Computed values

r²SCAN run on YScN2 (R3m) finished: hole mass (harmonic mean over directions) = 0.430 m_e
GGA-PBEsol run on ScCo2Sn (Fm-3m), -1.5% biaxial strain in the (001) plane finished: density of states within about 0.2 eV of the Fermi level = 0.405 states/eV per atom, mean Fermi velocity = 3.876 10⁵ m/s, spin polarisation near the Fermi level = 72.43 %, largest spin moment on one atom = 0.616 μB, energy relative to the unstrained cell = 5.315 meV/atom, mean in-plane stress, positive in tension = -3.890 GPa [experiment: unstrained ScCo2Sn (Fm-3m): ordered moment = 0.55 μB (for Co, magnetization at 5 K)]